{"formula": "Cu4In3Sn", "sg": "Pmm2", "case": "Vac(Sn) (q = 0), 32-atom host supercell", "xc": "DFT-HSE06", "D(E) averaged from about 0.4 eV below to about 0.4 eV above E_F [states/eV per atom]": 0.275}
{"formula": "layered perovskite K2NiF4", "experiment": "a = 4.01, c = 13.087 Å (298 K, powder X-ray diffraction)", "xc": "DFT-HSE06", "remark": "not the ground state", "unit-cell parameter a [Å]": 4.039, "lattice parameter c [Å]": 13.13, "density [g/cm³]": 3.300, "mean nearest-neighbor separation [Å]": 2.194, "min. internuclear distance [Å]": 2.008}